DFT results

Within PET-MAD-S 1.6 (machine-learned potential), Au2CaSiS4 in I222 (remark: without LO-TO splitting) is found to have a highest-frequency Γ mode without LO–TO splitting of 497 1/cm. HfSeTe in I212121 was studied in B1WC, where its theoretical lowest direct band-gap energy E_dir equals 2.507 eV and its median optical transition energy equals 5.152 eV. Within PET-OMAD-S (machine-learned potential), BiLu5Te4 in Immm (remark: doubtful: it relaxed to a cell whose proportions differ from the given one's by over 8%; without LO-TO splitting) is found to have a highest-frequency Γ mode without LO–TO splitting of 135 1/cm. Within r2SCAN+rVV10, SnFe3Te2 in P63/mmc is found to have a formation enthalpy of 0.05 eV per atom. Within HSE, Al3Co3NbTa in P4mm (remark: doubtful: it includes the strain energy of another functional's geometry) is found to have a formation enthalpy of -0.02 eV per atom. Within LDA, AlS in Pnnm is found to have a mh* (harmonic average over directions) of 0.805 mₑ. pyrite-type SiO2 in Pa-3 was studied in r2SCAN+SOC, where its V/N equals 7.3 Å3/atom. Measurements on SiO2 (P3221) find a volume of 13.03 Å³/atom (diffraction). Within GGA-PBEsol, Pt2MnZr in Pmmm (remark: not the ground state) is found to have a unit-cell parameter a of 3.919 angstrom, a lattice parameter b of 3.963 angstrom, a c of 3.973 angstrom, a volumetric mass density of 14.44 g/cm3, a nearest-neighbor distance averaged over all atoms of 2.787 angstrom and a d_min(Zr–first shell) of 2.787 angstrom.